First-principles data

Compound	Symmetry	Case	Method	Remark	Cell volume per atom [Å3/atom]	measured
TiOsTe	No. 216	-	HSE06	-	18.9	-
Ti3Ir2Ga3	No. 189	-	BEEF-vdW	-	16.1	-
RhSn2	I4/mcm	-1% biaxial strain in the (001) plane	r2SCAN+D3(BJ)	-	19.2	unstrained RhSn2 (I4/mcm): volume 19.25 Å³/atom (diffraction)
MgFeF6	No. 148	+1.6% biaxial strain in the (0001) plane	PET-OMat-S (machine-learned potential)	-	13.3	-
Fe2CrCSn	No. 123	-1.5% uniaxial strain along [001]	PET-OMat-S (machine-learned potential)	-	11.7	-
CoNiAl2	Cm	-	MACE-MPA-0 (machine-learned potential)	-	12.0	-
In2B2PAs3	No. 8	-	HSE06	-	19.5	-
Hg4SSeTe2	No. 121	+2.4% uniaxial strain along [110]	HSE06	-	31.7	-
SnGe7	Pmm2	-	GFN1-xTB (tight binding)	-	25.2	-
Na3Hg2In3Te8	No. 81	-	r²SCAN	-	37.6	-
pyrite-type zinc peroxide	-	-4.5% biaxial strain in the (001) plane	PBEsol	-	9.2	-
EuMn2Bi2	No. 164	-	SOGGA	not the ground state	26.5	-